Simulation summary

With DFT (PBEsol), we obtain for TiGe3C4 (R3m) a conduction-band effective mass of 0.70 mₑ.
With DFT-LDA, we obtain for ditin trioxide (Sn₂O₃) (R3̄, No. 148) (+2.4% (0001) biaxial strain) (remark: doubtful: it relaxed to a cell whose proportions differ from the given one's by over 8%) a frequency of the lowest Γ-point optical mode (negative values denote imaginary frequencies) of 108.8 cm⁻¹.
Calculations on Mg₄Cd₂TeSe₅ (P1, No. 1) with r2SCAN meta-GGA yield a hole effective mass (harmonic mean over directions) of 0.498 mₑ, a Γ-point frequency of the computational cell's topmost phonon branch of 295.4 cm⁻¹ and an enthalpy of mixing ΔH_mix from the Cc end members Mg₂CdTe₃ and Mg₂CdSe₃ of 10.64 meV atom⁻¹.
Calculations on SrCaAg2Ni2Si4 (C222) with DFT (PBEsol) yield a Debye temperature derived from elastic moduli of 377.7 K.
Calculations on CrAu₂ intermetallic (Fmmm, No. 69) with DFT-LDA yield a magnetization M of 0.00 Bohr magnetons per atom.
Calculations on CuAlCOCl₄ (P1̄, No. 2) (under uniaxial strain of -1% in the [100] direction) with r2SCAN+D3(BJ) yield an a of 6.624 Å, a b of 6.916 Å, a c-axis length of 8.502 Å, a ρ of 2.369 g/cc, an average nearest-neighbor distance of 1.847 Å and a shortest Cu–neighbor distance in the first coordination shell of 1.800 Å. In experiments on CuAlCOCl4 (P-1), a = 6.875, b = 7.009, c = 8.736 Å (single crystal, 298 K, single-crystal X-ray diffraction, on the paper's own axes).
Calculations on CuSbSe (Pnma, No. 62) with r2SCAN+SOC (remark: doubtful: it includes the strain energy of another functional's geometry) yield an enthalpy of formation of -0.16 eV atom⁻¹.
Calculations on Rh₂PtCoAl₄ intermetallic (R3̄m, No. 166) with HSE06 hybrid DFT yield a mean atomic volume of 13.2 Å^3/atom.